Crystal & Space group & Case & Method & Remark & Electron affinity [eV] & measured \\
\hline
sinoite (Si$_{2}$N$_{2}$O) & - & (010) slab, film thickness 11.1 Å & HSE06 & - & 2.97 & - \\
Ge$_{3}$Si & P3m1 & (11$\bar{2}$0) slab, H-terminated 9.9 Å slab & LDA & - & 3.10 & - \\
Li3PSe4 & I-42m & (100) surface, 11.9 Å film & RPBE+D3 & - & 3.77 & - \\
Cs2AuCuO2 & C2/m & (010) surface, 5.8 Å film & r²SCANh & - & 0.60 & - \\
SnO$_{2}$ & P3$_{2}$21 & (0001) slab, film thickness 10.6 Å & PBEsol & - & 5.77 & SnO2 (P42/mnm): electron affinity = 5 eV \\
SnSi$_{2}$Ge$_{3}$ & I$\bar{4}$m2 & (100) slab, H-terminated 4.1 Å slab & PBE0@PBE & - & 2.57 & - \\
ZnO & - & (10$\bar{1}$0) slab, film thickness 11.4 Å & PBE0@PBE & - & 4.54 & electron affinity = 4.6 eV ((10-10) face) \\
CsRbGa2S4 & C2 & (100) surface, 10.6 Å film & PBE+D4 & - & 2.52 & - \\
tetragonal gamma-AlLiO$_{2}$ & - & (001) slab, film thickness 7.8 Å & PBEsol & - & 2.56 & - \\
MoWSe$_{4}$ & C2/m & sheet, 2 monolayers & PBE+D3(BJ) & - & 3.84 & - \\
GaIn$_{4}$Sb$_{5}$ & R3m & (11$\bar{2}$0) slab, film thickness 7.0 Å & PBE & - & 4.30 & - \\
Ta$_{2}$O$_{5}$ & Pmmn & (010) slab, film thickness 6.5 Å & vdW-DF & - & 3.49 & Ta2O5 (phase not stated): electron affinity = 3.2 eV \\
AlGaCl6 & - & Pb substituting for Ga in a sheet, 1 in 4 & PBE & - & 6.60 & - \\
BN & P$\bar{6}$m2 & sheet, 2 monolayers & r²SCAN+rVV10 & doubtful & 1.02 & BN (cubic, F-43m): electron affinity = -0.3 eV \\
PbTe & Fm-3m & (110) surface, 4.5 Å film & r²SCAN+rVV10 & - & 3.51 & PbTe (cubic, Fm-3m): electron affinity = 4.6 eV (298 K) \\
PbI2 & - & sheet & revPBE & - & 3.71 & - \\